{"formula": "Li4GeSiTe6", "sg": "Cm", "xc": "DFT-PBE", "volume per atom [Å³ per atom]": 30.8}
{"formula": "beta-NaFeO2-type MgSiN₂", "case": "under biaxial strain of -2% in the (100) plane", "xc": "DFT-PBEsol", "direction-averaged hole mass mh (harmonic mean) [m₀]": 1.367, "total energy per atom referenced to zero strain [meV per atom]": 9.560, "avg. in-plane stress (+ = tension) [GPa]": -7.136}
{"formula": "ZrGe₂SiO₈", "sg": "Cmmm", "xc": "DFT-PBEsol", "wavenumber of the lowest-lying optical phonon at the Brillouin zone centre (negative if imaginary) [cm-1]": -67.22, "one-third of the trace of the high-frequency dielectric tensor": 4.535, "direction-averaged n(0)": 2.130}
{"formula": "InAlSb₂", "sg": "P3m1", "xc": "DFT-PBEsol", "direction-averaged hole mass mh (harmonic mean) [m₀]": 0.085, "shear modulus (VRH average) [GPa]": 23.97, "Hill-averaged Young's modulus [GPa]": 61.63, "elastic modulus C11 [GPa]": 83.07, "elastic modulus C12 [GPa]": 33.48}
{"formula": "SnGe₃O₈", "sg": "C2/m", "case": "under biaxial strain of -1% in the (001) plane", "xc": "SevenNet-0 (machine-learned potential)", "total energy per atom referenced to zero strain [meV per atom]": 2.033, "avg. in-plane stress (+ = tension) [GPa]": -3.113}
{"formula": "PbSi₅C₆", "sg": "Cm", "xc": "DFT-PBEsol", "formation energy from the elements [eV per atom]": 0.14}
{"formula": "Ga3AsSb2", "sg": "I-4m2", "case": "+2.4% uniaxial strain along [001]", "xc": "DFT-r2SCAN", "remark": "without LO-TO splitting", "ω_max(Γ) [cm-1]": 242}
{"formula": "HfSiC₂", "sg": "P6₃mc", "xc": "HSE06@PBE", "calculated band gap [eV]": 1.90}
{"formula": "Mn₂NiAu", "sg": "P4/mmm", "xc": "DFT (LDA)", "volume per atom [Å³ per atom]": 13.1}
{"formula": "Au₂AsPO₈", "sg": "C2", "case": "under biaxial strain of +1% in the (001) plane", "xc": "HSE06@PBE", "calculated band gap [eV]": 3.48}
{"formula": "VMn₂AlO₆", "sg": "R3", "xc": "DFT-r2SCAN", "remark": "not the ground state", "net magnetic moment μ [Bohr magnetons per atom]": 1.00}
{"formula": "Sn₂GeSiO₈", "sg": "I4̄", "xc": "DFT-PBEsol", "shear modulus (VRH average) [GPa]": 57.43, "elastic modulus C11 [GPa]": 363.6, "elastic modulus C12 [GPa]": 201.7, "elastic modulus C13 [GPa]": 132.6, "elastic modulus C33 [GPa]": 221.2}
{"formula": "La₃GeN₃O₂", "sg": "Fmm2", "xc": "MACE-MPA-0 (machine-learned potential)", "formation energy from the elements [eV per atom]": -1.88}
{"formula": "TaNbC", "sg": "P3m1", "case": "+1.5% uniaxial strain along [0001]", "xc": "PET-OMAD-S (machine-learned potential)", "volume per atom [Å³ per atom]": 13.8}
{"formula": "AsGa₂N₃", "sg": "Imm2", "case": "cell parameters taken from InGa₂N₃", "xc": "DFT-PBEsol", "wavenumber of the lowest-lying optical phonon at the Brillouin zone centre (negative if imaginary) [cm-1]": -49.93}
{"formula": "Hf₂Si₃CGe₄", "sg": "R3m", "xc": "PET-MAD-S 1.6 (machine-learned potential)", "formation energy from the elements [eV per atom]": 0.30}
{"formula": "paraelectric LiNbO₃", "xc": "DFT-PBEsol", "remark": "doubtful", "conduction-band effective mass [m₀]": 0.57}
{"formula": "Na₂CO₃", "sg": "C2/m", "case": "under biaxial strain of -1% in the (010) plane", "xc": "HSE06@PBE", "calculated band gap [eV]": 6.15}
{"formula": "TaCo2Al", "sg": "P4/mmm", "observed": "TaCo2Al (Fm-3m): saturation moment per atom 0.375 μB", "xc": "DFT-r2SCAN", "net magnetic moment μ [Bohr magnetons per atom]": 0.50}
{"formula": "2H-WSe₂", "case": "+2% strain along [11̄00], no Poisson relaxation", "xc": "PBE+D3(BJ)", "mean NN distance [Å]": 2.538, "minimum first-shell distance around Se [Å]": 2.538, "largest Se–ligand distance in the first coordination shell [Å]": 2.551}
{"formula": "SC16 GaAs", "observed": "GaAs (F-43m): Knoop hardness 750 kgf/mm² (300 K), longitudinal speed of sound 5.24 km/s, transverse speed of sound 3.35 km/s (single crystal, 300 K, piezoelectrically active shear mode); GaAs (cubic, F-43m): Debye temperature 344 K", "xc": "PET-OMat-S (machine-learned potential)", "hardness (Vickers, empirical estimate) [GPa]": 5.460, "longitudinal sound velocity vl (polycrystalline) [km s⁻¹]": 4.366, "speed of sound (shear waves, polycrystal) [km s⁻¹]": 2.570, "Debye temperature derived from elastic moduli [K]": 302.9}
{"formula": "ZrSn₂PtSe₈", "sg": "C2/m", "case": "shear strain of +4.5% between the [001] and [010] directions", "xc": "DFT (LDA)", "remark": "doubtful: the gap is so narrow that the bands may be crossed or inverted", "calculated band gap [eV]": 0.09}
{"formula": "WMoS₄", "sg": "P2/m", "xc": "GFN1-xTB (tight binding)", "density of states within about 0.2 eV of the Fermi energy [states/eV per atom]": 0.463}
{"formula": "Al₃P₂As", "sg": "Cm", "xc": "DFT-r2SCAN", "formation energy from the elements [eV per atom]": -0.70}
{"formula": "Ag₄Sn", "sg": "Ccce", "xc": "DFT-PBE", "density of states within about 0.2 eV of the Fermi energy [states/eV per atom]": 0.384}
{"formula": "BaSnP₂O₈", "sg": "C2/m", "case": "-4.5% strain along [010], no Poisson relaxation", "observed": "unstrained BaSnP2O8 (C2/m): optical gap 3.65 eV (UV absorption edge, UV-Vis absorption)", "xc": "DFT-PBE", "calculated minimum direct band gap [eV]": 4.027}
{"formula": "HfZrO₄", "sg": "Pban", "xc": "SCAN", "calculated minimum direct band gap [eV]": 4.853}
{"formula": "W2TiRuO8", "sg": "P2/m", "xc": "DFT-PBEsol", "density of states within about 0.4 eV of the Fermi energy [states/eV per atom]": 0.437}
{"formula": "AlB₇N₈", "sg": "P6̄m2", "xc": "PBE+D3(BJ)", "unit cell dimension a [Å]": 2.611, "lattice constant c [Å]": 26.26, "crystallographic density Dx [g/cm³]": 2.299, "mean NN distance [Å]": 1.508}
{"formula": "BaSrZr₂O₆", "sg": "P4/mmm", "xc": "MACE-MPA-0 (machine-learned potential)", "volume per atom [Å³ per atom]": 15.1}
{"formula": "CdZnSn₂O₆", "sg": "R3", "case": "under biaxial strain of +1.5% in the (101̄0) plane", "xc": "DFT (LDA)", "conduction-band effective mass [m₀]": 0.18}
{"formula": "Ge₃N₄", "sg": "I4̄3d", "observed": "Ge3N4 (phase not stated): formation enthalpy -15.1 kcal/mol (298 K)", "xc": "DFT-PBE", "remark": "doubtful", "formation energy from the elements [eV per atom]": 0.07}